First-principles data

PBE0 predicts that InSb2S4Cl (space group C2/m, No. 12) has an energy of formation of -0.53 eV/atom.

In experiments on TlGaSe2 (C2/c), the volume is 28.00 Å³/atom (diffraction). OFR2 gives monoclinic TlGaSe2 (space group C2/c) a volume of 27.6 Å³/atom.